A neutral Ga monovacancy in GaAl$_4$BN$_6$ (space group P3) (supercell size: 72 atoms) was studied in evGW0@r²SCAN, where its calculated largest energy gap near the Fermi level equals 2.872 eV and its calculated energy of the lowest unoccupied state relative to the highest occupied state equals 1.806 eV.

Zn substituting for Cu in Cu6SnWSe8 (space group I-4m2) (1 in 12) was studied in hybrid DFT (HSE06) (remark: doubtful: a missing or small moment may come from starting with too little spin, or none), where its calculated largest energy gap near the Fermi level equals 0.780 eV, its calculated energy of the lowest unoccupied state relative to the highest occupied state equals 0.000 eV, its cell spin magnetic moment equals 0.000 Bohr magnetons and its maximum spin magnetic moment on a single atom equals 0.000 Bohr magnetons.

In experiments on NiC4N6 (Pnnm), the ordered moment is 2.21 μB (for Ni, neutron powder diffraction). Within hybrid DFT (HSE06), NiC4N6 (space group P42/mnm) is found to have a calculated largest energy gap near the Fermi level of 4.291 eV, a calculated energy of the lowest unoccupied state relative to the highest occupied state of 4.291 eV and a maximum spin magnetic moment on a single atom of 1.715 Bohr magnetons.

A Sn-for-Cu substitution in copper(I) dicyanamide (CuC$_2$N$_3$) (space group Cmcm) (1/6 substitution) was studied in HSE06+D3(BJ) (remark: doubtful), where its calculated largest energy gap near the Fermi level equals 1.448 eV, its cell spin magnetic moment equals 0.500 Bohr magnetons and its maximum spin magnetic moment on a single atom equals 0.148 Bohr magnetons.

A Se-for-P substitution (site 3 of 4) in In$_5$AlP$_4$As$_2$ (space group Pm) (1/16 substitution) was studied in hybrid DFT (HSE06), where its calculated largest energy gap near the Fermi level equals 1.134 eV and its calculated energy of the lowest unoccupied state relative to the highest occupied state equals 0.000 eV.

Within HLE16, a neutral Sb-on-Sc antisite in Sc2CrSbO8 (space group Cmmm) (24-atom cell) is found to have a calculated largest energy gap near the Fermi level of 0.831 eV and a calculated energy of the lowest unoccupied state relative to the highest occupied state of 0.000 eV.

Experiment gives Mg2Si (Fm-3m) a band gap of 0.77 eV (extrapolated to 0 K). magnesium silicide (Mg$_2$Si) (space group Fm$\bar{3}$m) was studied in hybrid DFT (HSE06), where its calculated largest energy gap near the Fermi level equals 0.577 eV and its calculated energy of the lowest unoccupied state relative to the highest occupied state equals 0.577 eV.

A Pb-for-Sn substitution in Ca$_2$SnTe$_3$ (space group C2/m) (1/5 substitution) was studied in HISS, where its calculated largest energy gap near the Fermi level equals 1.789 eV and its calculated energy of the lowest unoccupied state relative to the highest occupied state equals 1.789 eV.

Within r²SCAN+D3(BJ), In4P3Sb (space group P1) is found to have a calculated largest energy gap near the Fermi level of 0.241 eV and a calculated energy of the lowest unoccupied state relative to the highest occupied state of 0.241 eV.

Within hybrid DFT (HSE06), a Ge-for-B substitution in SrB$_2$C$_2$ (space group I4/mcm) (1/16 substitution) is found to have a calculated largest energy gap near the Fermi level of 0.744 eV and a calculated energy of the lowest unoccupied state relative to the highest occupied state of 0.000 eV.

Within GW (G0W0 from r²SCAN), In$_7$Te$_{10}$ (space group R32) is found to have a calculated largest energy gap near the Fermi level of 1.948 eV and a calculated energy of the lowest unoccupied state relative to the highest occupied state of 1.948 eV.

Within DFT (LDA), KB$_3$S$_5$ (space group P1) is found to have a calculated largest energy gap near the Fermi level of 2.494 eV and a calculated energy of the lowest unoccupied state relative to the highest occupied state of 2.494 eV.

Within WC, a neutral P-on-Ga antisite (site 4 of 4) in Ga4AlP2As3 (space group Imm2) (50-atom cell) is found to have a calculated largest energy gap near the Fermi level of 0.354 eV and a calculated energy of the lowest unoccupied state relative to the highest occupied state of 0.252 eV.

Within hybrid DFT (HSE06), a neutral Cd monovacancy (site 3 of 5) in MgCd$_5$SeTe$_5$ (space group Pm) (supercell size: 24 atoms) (remark: doubtful: the moment doesn't fit the electron count, so bands are partly filled on this k-mesh) is found to have a calculated largest energy gap near the Fermi level of 1.327 eV, a calculated energy of the lowest unoccupied state relative to the highest occupied state of 0.000 eV, a cell spin magnetic moment of 1.75 Bohr magnetons and a maximum spin magnetic moment on a single atom of 0.300 Bohr magnetons.

A Bi-for-Sn substitution in RbCrSnSe$_4$ (space group Pm) (1/4 substitution) was studied in hybrid DFT (HSE06), where its calculated largest energy gap near the Fermi level equals 0.682 eV, its calculated energy of the lowest unoccupied state relative to the highest occupied state equals 0.538 eV, its cell spin magnetic moment equals 11 Bohr magnetons and its maximum spin magnetic moment on a single atom equals 3.153 Bohr magnetons.

Experiment gives Ga0.25Al0.75N (alloy, wurtzite, P63mc) a band gap of 5.25 eV (film, 300 K, deep-UV photoluminescence). ordered Ga$_{0.25}$Al$_{0.75}$N (space group Cc) was studied in DFT (LDA), where its calculated largest energy gap near the Fermi level equals 3.240 eV and its calculated energy of the lowest unoccupied state relative to the highest occupied state equals 3.240 eV.